DFT results

Q: What does r2SCAN give for B2 RhAl (under uniaxial strain of -1% in the [111] direction)?
A: The volume per atom is 13.1 Å^3/atom.

Task: estimate the PBEsol result for intermetallic YCd (Pm3̄m).
Answer: volume per atom 25.1 Å^3/atom
When it is measured, the volume is 25.72 Å³/atom (diffraction).

Q: What does r2SCAN give for C15 ZrMo₂?
A: The volume per atom is 18.2 Å^3/atom.
As measured, it has a volume of 18.15 Å³/atom (diffraction).

Q: What does PBE give for hexagonal close-packed Pb?
A: The volume per atom is 31.9 Å^3/atom.
In the lab, Pb (P63/mmc) shows a volume of 29.31 Å³/atom (diffraction).

Task: estimate the PET-OMat-S (machine-learned potential) result for Ge2SiC (P-4m2).
Answer: volume per atom 16.8 Å^3/atom

Q: What does LDA give for the nickel boride Ni₂B (I4/mcm)?
A: The volume per atom is 8.3 Å^3/atom.
In the lab, Ni2B (I4/mcm) shows a volume of 8.82 Å³/atom (diffraction).

Task: estimate the PET-OMAD-S (machine-learned potential) result for BV₂ (P3̄m1).
Answer: volume per atom 11.1 Å^3/atom

Task: estimate the EAM (force field) result for γ-TiAl (biaxial ε_∥ = +1.5%, (001) plane).
Answer: volume per atom 17.0 Å^3/atom

Task: estimate the PET-MAD-S 1.6 (machine-learned potential) result for layered perovskite Sr₂TiO₄ (biaxial ε_∥ = -3%, (001) plane).
Answer: volume per atom 13.1 Å^3/atom
When unstrained Sr2TiO4 (I4/mmm) is measured, the volume is 13.58 Å³/atom (diffraction).

Task: estimate the PBEsol result for HfSiC₂ (P4̄m2) (under uniaxial strain of -3% in the [100] direction).
Answer: volume per atom 12.7 Å^3/atom

Q: What does PBEsol give for zinc-blende ZnSe (F-43m) (-2.4% uniaxial strain along [001])?
A: The volume per atom is 22.2 Å^3/atom.
When unstrained ZnSe (F-43m) is measured, the volume is 22.55 Å³/atom (diffraction).

Q: What does PBE give for the zinc telluride ZnTe (under an applied pressure of 3 GPa)?
A: The volume per atom is 28.2 Å^3/atom.
When ZnTe (F-43m) at ambient pressure is measured, the volume is 28.22 Å³/atom (diffraction).

Task: estimate the PBE result for rock-salt KH.
Answer: volume per atom 23.2 Å^3/atom
In experiments on KH (Fm-3m), the volume is 23.15 Å³/atom (diffraction).

Task: estimate the PBEsol+D3 result for the cadmium telluride CdTe.
Answer: volume per atom 32.8 Å^3/atom
In experiments on it, the volume is 34.01 Å³/atom (diffraction).

Task: estimate the PBEsol result for the mercury zinc sulfide HgZn₂S₃ (I4̄m2).
Answer: volume per atom 21.1 Å^3/atom

Q: What does PET-OMat-S (machine-learned potential) give for Zr2CP (P-3m1)?
A: The volume per atom is 15.7 Å^3/atom.

Q: What does PBE give for rock-salt RbCl?
A: The volume per atom is 37.6 Å^3/atom.
As measured, it has a volume of 35.60 Å³/atom (diffraction).

Task: estimate the WC result for SrGaGeH (P3m1) (+1% biaxial strain in the (0001) plane).
Answer: volume per atom 19.0 Å^3/atom

Task: estimate the PET-MAD-S 1.6 (machine-learned potential) result for Heusler LiAg₂Sn.
Answer: volume per atom 18.1 Å^3/atom
Experiment gives LiAg2Sn (Fm-3m) a volume of 17.90 Å³/atom (293 K, diffraction).

Task: estimate the LDA result for fluorite CaF₂ (under an applied pressure of 20 GPa).
Answer: volume per atom 11.0 Å^3/atom
In experiments on CaF2 (Fm-3m) at ambient pressure, the volume is 13.59 Å³/atom (diffraction).

Q: What does PBEsol+SOC give for Ir (under uniaxial strain of +3.6% in the [001] direction)?
A: The volume per atom is 14.4 Å^3/atom.
When unstrained Ir (Fm-3m) is measured, the volume is 14.15 Å³/atom (diffraction).

Q: What does PET-MAD-S 1.6 (machine-learned potential) give for RuWN (P4/nmm)?
A: The volume per atom is 11.5 Å^3/atom.

Task: estimate the PBEsol result for aurostibite (AuSb₂).
Answer: volume per atom 24.7 Å^3/atom
As measured, it has a volume of 24.60 Å³/atom (diffraction).

Task: estimate the revPBE+D3(BJ) result for Ga (Cmce).
Answer: volume per atom 19.4 Å^3/atom
In experiments on it, the volume is 19.59 Å³/atom (diffraction).

Q: What does optB86b-vdW give for AlTiCN (P3m1)?
A: The volume per atom is 11.1 Å^3/atom.

Q: What does PBEsol give for defect chalcopyrite HgAl₂Te₄?
A: The volume per atom is 31.7 Å^3/atom.

Q: What does r2SCAN give for intermetallic TiNi (P4/nmm)?
A: The volume per atom is 13.5 Å^3/atom.
In the lab, TiNi (P21/m) shows a volume of 13.68 Å³/atom (diffraction).

Q: What does PET-OMat-S (machine-learned potential) give for alpha-Zr (P63/mmc) (-1.2% uniaxial strain along [11-20])?
A: The volume per atom is 23.3 Å^3/atom.
Experimentally, unstrained Zr (P63/mmc) has a volume of 23.28 Å³/atom (diffraction).

Task: estimate the PET-OMAD-S+D3(BJ) (machine-learned potential) result for ordered AlP₀.₅Sb₀.₅ (P4̄m2) (under an applied pressure of 2 GPa).
Answer: volume per atom 23.1 Å^3/atom

Q: What does optB86b-vdW give for B3 AlP (under an applied pressure of 6 GPa)?
A: The volume per atom is 19.4 Å^3/atom.

Q: What does Vashishta (force field) give for the indium phosphide InP (under uniaxial strain of -0.75% in the [001] direction)?
A: The volume per atom is 25.2 Å^3/atom.
In the lab, unstrained InP (F-43m) shows a volume of 25.41 Å³/atom (diffraction).

Q: What does optB88-vdW give for tetragonal ZrH₂?
A: The volume per atom is 9.2 Å^3/atom.
In the lab, it shows a volume of 9.13 Å³/atom (diffraction).